With r2SCAN, we obtain for orthorhombic PtAgHg₃Cu₃ in #47 a density of 13.98 g/cc, a mean distance to the closest neighbouring atom of 2.774 Å, an a of 3.765 Å, a unit-cell parameter b of 4.170 Å, a unit-cell edge length c of 8.286 Å and a mean bond length at the Hg site for 12-fold coordination of 2.857 Å.

With r2SCAN, we obtain for the monoclinic Zr₆C₅ (110) surface in #12 (9.5 Å film) an E_vac − EF of 2.54 eV.

With HSE06, we obtain for a neutral Pt-on-Mg antisite in MgSc3Pt2 in Pmc21 (24-atom cell) an electronic density of states near the Fermi level (within about 0.4 eV) of 0.604 states/eV per atom.

With rVV10, we obtain for Mn_Zn (site 3 of 4) in orthorhombic MgZn₂O₃ in #38 (1 in 8) a total spin magnetic moment of the cell of 4.938 Bohr magnetons and a maximum site-projected spin moment of 4.069 Bohr magnetons.

With optPBE-vdW, we obtain for the triclinic V₂Ni₁₃ (100) surface in #2 (8.5 Å film) (remark: doubtful: it includes the strain energy of another functional's geometry) a γ_surf of 2.49 J/m^2.

With HSE06+D3(BJ), we obtain for monoclinic ZrCl₂I₂ in #13 a theoretical maximum bandgap in the neighbourhood of the Fermi energy of 3.015 eV and a theoretical gap between the highest occupied and lowest unoccupied levels of 3.015 eV.

With r2SCAN, we obtain for the monoclinic HfPdSi (010) surface in #11 (3.9 Å film) a γ_surf of 2.15 J/m^2.

With WC, we obtain for macedonite (lead titanium oxide) a volume of 12.7 Å^3/atom. In experiments on it, the volume is 12.68 Å³/atom (298 K, diffraction).